Simulation summary

silver gallium oxide [P3m1, trigonal] / GGA-PBE / bulk modulus K: 88 GPa; vs experiment: AgGaO2 (3-layer polytype, R-3m): bulk modulus = 169 GPa (powder, synchrotron XRD to 9.7 GPa)
Cd3Hg2SeTe4 [I-4m2, tetragonal], (100) facet, 9.3 Å thick film / r²SCAN / ionisation energy: 5.41 eV
MgZn2O3 [P-3m1, trigonal], neutral magnesium-on-zinc antisite defect (MgZn), biaxially strained by +3% in the (0001) plane ({111} in cubic notation), cell of 24 atoms / GGA-PBE / calculated maximum bandgap in the neighbourhood of the Fermi energy: 1.940 eV / calculated energy gap between occupied and unoccupied states: 1.940 eV; vs experiment: MgZn2O3 (alloy, P63mc): band gap = 3.99 eV (film, optical transmission)
ordered Sn0.5Ge0.5S2, 2D form / GGA-PBEsol / electron affinity: 5.54 eV